First-principles data

tetragonal Ni2W2Si3Ge in No. 99 | DFT (PBEsol) | volume: 12.9 Å³/atom
orthorhombic Mn2FeAl5 in No. 38 | hybrid DFT (HSE06) | computed band gap: 0.00 eV
monoclinic ordered Si1.5Ge0.5C in No. 8 | DFT (LDA) | volume: 12.8 Å³/atom
Li9NSe3 in Pm-3m | HSEsol | computed band gap: 3.12 eV
monoclinic ordered Ge2.5Si1.5C3 in No. 8, biaxial ε∥ = -1%, (001) plane | DFT (r2SCAN) | longest distance from Ge to its first shell of neighbours: 2.056 Å | strain normal to the (001) plane: 0.754 %
Ba2Sc2O5 in P4/mmm, at 20 GPa | rigid-ion Morse (force field) | bulk modulus: 205 GPa
orthoenstatite-type MgGeO3, biaxial ε∥ = -1.5%, (001) plane | hybrid DFT (HSE06) | lowest optical phonon at the zone centre (negative if imaginary): 59.92 cm⁻¹
cubic Cu3AsS4 in No. 215 | DFT (r2SCAN) | energy of formation: -0.28 eV/atom; vs experiment: Cu3AsS4 (Pmn21): formation enthalpy -172.2 kJ/mol, or -0.2231 eV/atom (powder, 298 K, EMF)
tetragonal Ba2Al2P2O in No. 139 | DFT (PBEsol) | energy of formation: -1.20 eV/atom
monoclinic Mg2Ni2Si3 in No. 12 | DFT (PBEsol) | energy of formation: -0.42 eV/atom
tetragonal Cu2AgSb in No. 123 | PET-OMat-S (machine-learned potential) | energy of formation: 0.11 eV/atom
trigonal GaAl5As4Sb2 in No. 156, +3.6% shear, axes [0001] and [1-100] | DFT (r2SCAN) | computed smallest direct gap: 0.199 eV
orthorhombic Ga2HfO5 in No. 63 | revTPSS | onset of strong absorption (10 per μm): 4.822 eV | reflectance at 589 nm: 11.95 % | refractive index at 589 nm: 2.057 | extinction coefficient at 589 nm: 0.000 | refractive index at 193 nm: 2.325 | extinction coefficient at 193 nm: 0.974
FeRuPt4Ni4 in P4mm, +1.5% biaxial strain in the (110) plane, other dimensions held | DFT (r2SCAN) | density of states within about 0.2 eV of the Fermi level: 0.988 states/eV per atom | spin polarisation near the Fermi level: -41.57 % | largest spin moment on one atom: 3.155 μB
rhombohedral Zr3Ta4C7 in No. 160 | DFT (PBEsol) | density of states within about 0.4 eV of the Fermi level: 0.278 states/eV per atom
orthorhombic MoCr5AlGa in No. 25, biaxial ε∥ = +2.4%, (001) plane | DFT (LDA) | computed band gap: 0.00 eV
monoclinic Cu2In3Au2 in No. 12 | hybrid DFT (HSE06) | density of states within about 0.2 eV of the Fermi level: 0.273 states/eV per atom
rhombohedral SrPbSSe in No. 160 | DFT (PBEsol) | computed smallest direct gap: 1.502 eV
tetragonal LaHgGa2Al4 in No. 123 | HSE12s | computed band gap: 0.00 eV
PbGe4S2Te3 in Cm | DFT (PBEsol) | mean distance from the Pb site to its 6 nearest neighbours: 3.064 Å
tetragonal Pd7Cu in No. 139 | DFT (r2SCAN) | bulk modulus: 183 GPa
tetragonal CuCo2Ni in No. 119 | DFT (r2SCAN) | density of states within about 0.2 eV of the Fermi level: 0.754 states/eV per atom | mean Fermi velocity: 3.079 10⁵ m/s | spin polarisation near the Fermi level: -66.82 % | largest spin moment on one atom: 2.081 μB | orbital moment of the most magnetic element: 0.082 μB
Bi2S3 in Pccn | DFT (r2SCAN) | density: 5.840 g/cm³ | mean distance to the nearest neighbour: 2.596 Å | lattice constant a: 5.615 Å | lattice constant b: 15.75 Å | lattice constant c: 6.612 Å | mean distance from the S site to its first shell of neighbours: 2.982 Å; vs experiment: Bi2S3 (orthorhombic, Pnma): density 6.81 g/cm³
hexagonal VPd3 in No. 194, biaxial ε∥ = -0.75%, (0001) plane | DFT (PBEsol) | lattice constant a: 5.384 Å | lattice constant c: 4.442 Å | density: 11.03 g/cm³ | mean distance to the nearest neighbour: 2.664 Å | shortest distance from Pd to its first shell of neighbours: 2.655 Å | longest distance from Pd to its first shell of neighbours: 2.729 Å